stibnite antimony(III) sulfide (space group Pnma) was studied in DD-r²SCANH, where its theoretical widest band gap in the vicinity of the Fermi level equals 1.812 eV and its theoretical energy of the lowest unoccupied state relative to the highest occupied state equals 1.812 eV. In the lab, Sb2S3 (Pnma) shows a band gap of 1.72 eV (stibnite).
Within N12, a neutral Br vacancy in CsBeBr3 (space group R3m) (35-atom cell) is found to have a theoretical widest band gap in the vicinity of the Fermi level of 2.605 eV and a theoretical energy of the lowest unoccupied state relative to the highest occupied state of 0.874 eV.
B₆PAs₃Sb₂ (space group P3m1) was studied in BLYP, where its theoretical widest band gap in the vicinity of the Fermi level equals 0.629 eV and its theoretical energy of the lowest unoccupied state relative to the highest occupied state equals 0.629 eV.
Within r²SCAN, Cd substituting for Sc in BaSc2Te4 (space group Cmcm) (1 in 8) is found to have a theoretical widest band gap in the vicinity of the Fermi level of 0.571 eV and a theoretical energy of the lowest unoccupied state relative to the highest occupied state of 0.000 eV.
Within TASK, Bi_{Nb} (6-fold site) in hexagonal perovskite Ba₅Nb₄O₁₅ (site fraction 1/4) is found to have a theoretical widest band gap in the vicinity of the Fermi level of 2.720 eV and a theoretical energy of the lowest unoccupied state relative to the highest occupied state of 2.720 eV. Experiment gives undoped Ba5Nb4O15 (P-3m1) a band gap of 3.8 eV.
Neutral V_{S} (site 8 of 8) in Hf₂ZrTiS₈ (space group P3m1) (36-site supercell) was studied in r²SCANh (remark: doubtful), where its theoretical widest band gap in the vicinity of the Fermi level equals 0.368 eV, its total magnetization of the cell equals 0.315 μB and its max. atomic spin moment ms equals 0.088 μB.
P substituting for O (next to 2 Ca and 4 Sr) in Sr3CaO4 (space group Cmmm) (1 in 16) was studied in r²SCAN+rVV10, where its theoretical widest band gap in the vicinity of the Fermi level equals 1.783 eV and its theoretical energy of the lowest unoccupied state relative to the highest occupied state equals 0.517 eV.
Within HSE, Zr_{Ta} in 6H-Ba₄Ta₂O₉ (space group P6₃/m) (site fraction 1/4) is found to have a theoretical widest band gap in the vicinity of the Fermi level of 3.411 eV, a theoretical energy of the lowest unoccupied state relative to the highest occupied state of 2.057 eV, a total magnetization of the cell of 1 μB and a max. atomic spin moment ms of 0.524 μB.
Ag substituting for Mg (site 3 of 3) in Mg5Zn3O8 (space group P2/m) (1 in 10) was studied in PBE0 (remark: doubtful), where its theoretical widest band gap in the vicinity of the Fermi level equals 1.861 eV.
Na₂BSO₄F₃ (space group P1̄) was studied in HISS, where its theoretical widest band gap in the vicinity of the Fermi level equals 9.028 eV and its theoretical energy of the lowest unoccupied state relative to the highest occupied state equals 9.028 eV.
Within HSE, CdHg3Se4 (space group Pmn21) is found to have a theoretical widest band gap in the vicinity of the Fermi level of 0.260 eV and a theoretical energy of the lowest unoccupied state relative to the highest occupied state of 0.260 eV.
Within HSE, Sb_{Ge} in MgSc₂GeO₆ (space group R3) (25% Sb doping) is found to have a theoretical widest band gap in the vicinity of the Fermi level of 3.433 eV, a theoretical energy of the lowest unoccupied state relative to the highest occupied state of 1.290 eV, a total magnetization of the cell of 1 μB and a max. atomic spin moment ms of 0.207 μB.
Within HSE, Si_{Zn} in ilmenite-type zinc metagermanate (space group R3̄) (site fraction 1/8) is found to have a theoretical widest band gap in the vicinity of the Fermi level of 3.059 eV and a theoretical energy of the lowest unoccupied state relative to the highest occupied state of 1.431 eV.
Ce_{V} in CaV₂O₅ (space group Pmmn) (site fraction 1/8) was studied in HSE (remark: doubtful), where its theoretical widest band gap in the vicinity of the Fermi level equals 2.823 eV.
Zn_{Li} (site 2 of 3) in Li₇TaO₆ (space group R3) (site fraction 1/14) was studied in DD-RSH-CAM, where its theoretical widest band gap in the vicinity of the Fermi level equals 4.259 eV, its theoretical energy of the lowest unoccupied state relative to the highest occupied state equals 2.721 eV, its total magnetization of the cell equals 1 μB and its max. atomic spin moment ms equals 0.109 μB.
Hg_{Ga} (site 4 of 7) in Ga₇AlSe₇S (space group P3m1) (site fraction 1/21) was studied in rVV10, where its theoretical widest band gap in the vicinity of the Fermi level equals 0.344 eV and its theoretical energy of the lowest unoccupied state relative to the highest occupied state equals 0.000 eV.
Within GW (G₀W₀@HSE06), neutral Pt_{S} in HfPtS₂Se₂ (space group P3̄m1) (24-site supercell) is found to have a theoretical widest band gap in the vicinity of the Fermi level of 1.813 eV and a theoretical energy of the lowest unoccupied state relative to the highest occupied state of 1.813 eV.
Within SCAN, a neutral P vacancy (site 3 of 3) in Al2B2P3Sb (space group R3m) (32-atom cell) is found to have a theoretical widest band gap in the vicinity of the Fermi level of 0.299 eV and a theoretical energy of the lowest unoccupied state relative to the highest occupied state of 0.299 eV.
Within sX-LDA, Ca_{Sr} in Sr₂H₃NO₆ (space group P6̄2m) (site fraction 1/4) is found to have a theoretical widest band gap in the vicinity of the Fermi level of 4.676 eV and a theoretical energy of the lowest unoccupied state relative to the highest occupied state of 4.676 eV.
Within r²SCAN, B substituting for Zn in Rb2MgZnF6 (space group P4/mmm) (1 in 4) is found to have a theoretical widest band gap in the vicinity of the Fermi level of 5.377 eV and a theoretical energy of the lowest unoccupied state relative to the highest occupied state of 0.000 eV.
Within HSE, 3R beta-CuCNS is found to have a theoretical widest band gap in the vicinity of the Fermi level of 3.546 eV and a theoretical energy of the lowest unoccupied state relative to the highest occupied state of 3.546 eV. As measured, it has an optical gap of 3.6 eV (β, p-type, absorption edge at 345 nm, diffuse reflectance).
Within HSE, a neutral O vacancy (site 4 of 9) in BaPb2Ti3O9 (space group Pm) (30-atom cell) is found to have a theoretical widest band gap in the vicinity of the Fermi level of 2.444 eV, a theoretical energy of the lowest unoccupied state relative to the highest occupied state of 0.617 eV, a total magnetization of the cell of 0.000 μB and a max. atomic spin moment ms of 0.460 μB.
Within v2-sregTM, In5Ga3P8 (space group R3m) is found to have a theoretical widest band gap in the vicinity of the Fermi level of 0.897 eV and a theoretical energy of the lowest unoccupied state relative to the highest occupied state of 0.897 eV.
Within GGA-PBEsol, clinoenstatite-type magnesium metagermanate is found to have a theoretical widest band gap in the vicinity of the Fermi level of 2.601 eV and a theoretical energy of the lowest unoccupied state relative to the highest occupied state of 2.601 eV. When MgGeO3 (Pbca) is measured, the optical gap is 5.68 eV (polycrystal, 295 K, diffuse reflectance).